Computed values

NaAu3S2 (C2/m) by HSE06@PBE → calculated band gap 1.88 eV
ZrVC2 (R-3m) by MS2 → density of states within about 0.2 eV of the Fermi level 0.415 states/eV per atom, mean Fermi velocity 4.313 10⁵ m/s
NaLiIr2O4 (P2/m) by PBEsol+U (remark: doubtful) → mean electron effective mass 1.11 m_e
HfO6Pb2Ti (P4/mmm, #123) by PBEsol → lowest optical phonon at the zone centre (negative if imaginary) -204.7 cm⁻¹
silver aluminium oxide (P4/mmm, #123) by vdW-DF-cx → volume 12.2 Å³/atom; vs experiment: AgAlO2 (P63/mmc): volume 11.09 Å³/atom (diffraction)
monoclinic hafnium(IV) oxide (P21/c, #14), -1% uniaxial strain parallel to [001] by PET-MAD-S 1.6 (machine-learned potential) → energy relative to the unstrained cell 0.837 meV/atom, uniaxial stress, positive in tension -2.199 GPa
La2MnNiO6 (Fm-3m, #225) by PBE → calculated band gap 0.45 eV; vs experiment: La2MnNiO6 (P21/c): band gap 1.4 eV
C8HfTi5W2 (C2/m, #12) by PET-OMat-S (machine-learned potential) → volume 10.5 Å³/atom
Bi2Ge2Te5 (Cm, #8) by GLLB-SC → calculated smallest direct gap 0.707 eV
L12 AuCu3 (Pm-3m, #221), +3% uniaxial strain parallel to [001] by EAM (force field) → lowest optical phonon at the zone centre (negative if imaginary) 114.0 cm⁻¹
MoSe2Te2W (P-6m2, #187), +2% uniaxial strain parallel to [11-20] by rev-vdW-DF2 → lattice constant c 13.56 Å, density 8.286 g/cm³, mean distance to the nearest neighbour 2.635 Å, shortest distance from Te to its first shell of neighbours 2.706 Å, longest distance from Te to its first shell of neighbours 2.719 Å, mean transverse strain -0.416 %
Au3Co3InSn (Pmm2, #25) by PBEsol → density 12.34 g/cm³, mean distance to the nearest neighbour 2.525 Å, lattice constant a 2.929 Å, lattice constant b 7.510 Å, lattice constant c 6.128 Å, mean distance from the Co site to its first shell of neighbours 2.614 Å
CN4V4W (P3m1, #156) by LDA → density of states within about 0.2 eV of the Fermi level 0.300 states/eV per atom
BrGaS (Pmmn, #59), lattice fixed to that of CrSBr by rev-vdW-DF2 → mean electron effective mass 0.63 m_e
copper monoiodide, 2D sheet by PBEsol → ionization energy 4.80 eV
CsSnIBr2 (P4/mmm), -1% uniaxial strain along [110] by PBEsol → volume 41.1 Å³/atom
MgCdNF (P3m1), at 3 GPa by MACE-MPA-0 (machine-learned potential) → volume 15.5 Å³/atom
CdSnO3 (C2/m) by HSE06@PBE → calculated smallest direct gap 2.107 eV; vs experiment: CdSnO3 (Pnma): optical gap 3.0 eV (at an unstated temperature)
cubic perovskite cesium calcium tribromide by PBEsol → Poisson's ratio (Hill average) 0.274, longitudinal speed of sound in a polycrystal 3.164 km/s, transverse speed of sound in a polycrystal 1.765 km/s, elastic Debye temperature 177.2 K
GeSn (F-43m, #216), at a pressure of 6 GPa by AM05 → density of states at the Fermi level 0.011 states/eV per atom
CdO6Si2Zn (R3, #146), ε_biax = +3% in the (0001) plane by r²SCAN (remark: doubtful) → hole mass (harmonic mean over directions) 2.735 m_e
Ge3Si (P-6m2, #187), uniaxial ε_[0001] = +2%, ε_⊥ = 0 by LDA → energy relative to the unstrained cell 4.711 meV/atom, uniaxial stress, positive in tension 3.500 GPa
L10 NiFe (P4/mmm), -0.75% uniaxial strain along [001] by PET-OMat-S (machine-learned potential) → energy relative to the unstrained cell 0.317 meV/atom, uniaxial stress, positive in tension -1.214 GPa
CO8Si3 (P3m1, #156) by SevenNet-0 (machine-learned potential) → volume 15.4 Å³/atom